When PdCoGeSi (Pmn2_1) is calculated with r2SCAN, the electronic DOS in a window of about ±0.2 eV centered on the Fermi energy is 0.340 states/eV per atom. When a sheet of HfTe5 is calculated with PBEsol, the computed band gap is 0.00 eV. We ran vdW-DF-cx on Ni6Si2Ge (P-6) and found that its electronic DOS in a window of about ±0.2 eV centered on the Fermi energy is 0.342 states/eV per atom. When SiC (Cm) is calculated with PET-MAD-S 1.6 (machine-learned potential), the V/N is 10.6 Å^3/atom. Experiment gives SiC (R3m) a volume of 10.33 Å³/atom (diffraction). We ran LDA on spinel Ni2GeO4 (+1.5% biaxial strain in the (001) plane, other dimensions held) and found that its magnetization M is 0.57 μ_B/atom. We ran PBE on Ga8PAs7 (Pm) and found that its hole effective mass (harmonic mean over directions) is 0.054 m0. When Na4LiF5 (R-3m) is calculated with WC, the E_form is -2.82 eV/atom. When WMoS3Te (P3m1) (+2% biaxial strain in the (0001) plane) is calculated with LDA, the V/N is 19.1 Å^3/atom. When SnTiC2 (R-3m) (-3.6% biaxial strain in the (0001) plane, other dimensions held) is calculated with PBEsol, the electronic DOS in a window of about ±0.2 eV centered on the Fermi energy is 0.212 states/eV per atom, the mean carrier speed at the Fermi energy is 5.465 10⁵ m/s, the strain energy is 57.04 meV atom⁻¹ and the average in-plane normal stress (+ tensile, − compressive) is -22.79 GPa. When TiTa2NbO8 (Cmm2) is calculated with WC, the electronic DOS in a window of about ±0.4 eV centered on the Fermi energy is 0.436 states/eV per atom. When a free-standing 2D crystal of Fe2SbPSe6 is calculated with r2SCAN (remark: doubtful), the VBM depth below vacuum is 4.53 eV. We ran PW91 on a sheet of CrNbSe4 and found that its electronic DOS in a window of about ±0.2 eV centered on the Fermi energy is 0.314 states/eV per atom, its DOS spin polarization near E_F is 7.15 % and its maximum spin magnetic moment on a single atom is 2.509 Bohr magnetons. We ran PET-MAD-S 1.6 (machine-learned potential) on GaAl2PAs2 (P3m1) and found that its V/N is 22.0 Å^3/atom. When SrCdRuO4 (I4mm) is calculated with r2SCAN (remark: doubtful), the magnetization M is 0.28 μ_B/atom. We ran PBEsol on Hg2SnSe2Te (Imm2) (on the lattice of Pb2SnSe2Te) and found that its electronic DOS in a window of about ±0.2 eV centered on the Fermi energy is 0.369 states/eV per atom. We ran RPBE on GeSn5 (P3m1) (-3% uniaxial strain along [0001]) and found that its V/N is 35.5 Å^3/atom. We ran r2SCAN on SnGe4SeTe4 (Cm) (+2% biaxial strain in the (010) plane, other dimensions held) and found that its hole effective mass (harmonic mean over directions) is 0.234 m0, its strain energy is 4.697 meV atom⁻¹ and its average in-plane normal stress (+ tensile, − compressive) is 1.374 GPa. We ran LDA on Co3Sn3Si (Cm) and found that its V/N is 16.0 Å^3/atom. When CrFeZnGa (P4mm) is calculated with PBE, the magnetization M is 1.24 μ_B/atom. When VSn3S8 (P2/m) (+0.75% uniaxial strain along [100]) is calculated with LDA, the magnetization M is 0.06 μ_B/atom. We ran PBE on ThCr2Si2-type BaRu2As2 (-2.25% biaxial strain in the (001) plane) and found that its V/N is 21.4 Å^3/atom. When Ga2CS (P3m1) (+2% biaxial strain in the (0001) plane) is calculated with PBE, the lowest Γ-point phonon frequency excluding acoustic modes (imaginary reported as negative) is 98.80 1/cm. When Be (P6_3/mmc) is calculated with PBEsol, the arithmetic mean of the Voigt and Reuss shear moduli is 158.4 GPa, the Young's modulus E in the Hill approximation is 333.6 GPa, the C11 is 317.8 GPa, the C12 is 31.41 GPa, the C13 is 10.43 GPa and the C33 is 380.2 GPa. Measurements on it find a shear modulus of 151 GPa (single crystal, Hill average of measured single-crystal constants), a Young's modulus of 303 GPa (298 K), a C11 of 293.6 GPa (single crystal, 300 K), a C12 of 26.7 GPa (hcp, single crystal), a C13 of 14 GPa (hcp, single crystal) and a C33 of 336.4 GPa (hcp, single crystal, 298 K). When IrRh4Al5 (P4/m) is calculated with PBEsol, the unit-cell edge length a is 6.654 Å, the unit-cell edge length c is 2.977 Å, the density is 9.309 g cm⁻³ and the mean nearest-neighbour distance is 2.573 Å. We ran LDA on Hf2Si3C4Ge (R3m) (+3% biaxial strain in the (0001) plane) and found that its electronic DOS in a window of about ±0.2 eV centered on the Fermi energy is 0.166 states/eV per atom. When Gd2AuSn4 (P-4m2) is calculated with PW91, the electronic DOS in a window of about ±0.2 eV centered on the Fermi energy is 0.446 states/eV per atom, the DOS spin polarization near E_F is -3.22 % and the maximum spin magnetic moment on a single atom is 7.135 Bohr magnetons. We ran revPBE on Cd4Te3Se (P-43m) (+0.5% biaxial strain in the (111) plane) and found that its computed band gap is 0.55 eV. When VAs (P6_3/mmc) is calculated with r2SCAN, the electronic DOS in a window of about ±0.2 eV centered on the Fermi energy is 0.688 states/eV per atom. We ran PBEsol on InB3Sb4 (Pm) (remark: doubtful: it includes the strain energy of another functional's geometry) and found that its E_form is 0.47 eV/atom. When W3MoTe8 (Pm) is calculated with rev-vdW-DF2, the electronic DOS in a window of about ±0.4 eV centered on the Fermi energy is 0.308 states/eV per atom. When Mo3Ga (Cmmm) is calculated with r2SCAN, the V/N is 15.5 Å^3/atom. In experiments on Mo3Ga (Pm-3n), the volume is 15.05 Å³/atom (2 K, diffraction). We ran PBE on MgSiN2 (P3m1) (+1.5% biaxial strain in the (0001) plane, other dimensions held) (remark: without LO-TO splitting) and found that its ω_max(Γ) is 1007 1/cm. In the lab, unstrained MgSiN2 (wurtzite-derived orthorhombic, Pna21) shows a highest zone-centre phonon of 1026 cm⁻¹ (powder, Raman).